{"formula": "Sr2ZnTeO6", "sg": "C2/m", "xc": "HSE06@PBE", "theoretical Eg^dir [eV]": 3.240, "experiment": "band gap = 4.14 eV (powder, 298 K, diffuse reflectance)"}
{"formula": "Hf3Zr3Al6C10", "sg": "P3m1", "xc": "DFT-PBE", "formation energy per atom [eV/atom]": -0.63}
{"formula": "BiSbSTe2", "case": "two-dimensional (2D) nanosheet", "xc": "DFT (LDA)", "remark": "doubtful", "electron affinity (EA) [eV]": 5.10}
{"formula": "c-boron monophosphide", "xc": "PBEsol+D3", "G_VRH [GPa]": 159.4, "Hill Young's modulus EH [GPa]": 360.4, "C11 [GPa]": 333.7, "C12 [GPa]": 77.12, "C44 [GPa]": 184.2, "experiment": "shear modulus = 136 GPa, Young's modulus = 362 GPa (polycrystal, nanoindentation), C11 = 315 GPa (zincblende), C12 = 100 GPa (293 K), C44 = 160 GPa (293 K)"}
{"formula": "gallium monotelluride (GaTe)", "case": "two-dimensional (2D) nanosheet, +2% biaxial strain in its plane", "xc": "revPBE", "theoretical energy gap [eV]": 1.38}
{"formula": "AlCoPtNi", "sg": "Pmmm", "case": "-2% uniaxial strain along [001]", "xc": "PET-OMat-S (machine-learned potential)", "V/N [A^3/atom]": 12.6}
{"formula": "hexagonal La2O3", "sg": "P-3m1", "case": "-1.5% biaxial strain in the (11-20) plane", "xc": "DFT-PBE", "remark": "doubtful", "directionally averaged hole effective mass (harmonic mean) [mₑ]": 1.529}
{"formula": "PbCaHf2O6", "sg": "P4/mmm", "xc": "MACE-MPA-0+D3(BJ) (machine-learned potential)", "V/N [A^3/atom]": 13.9}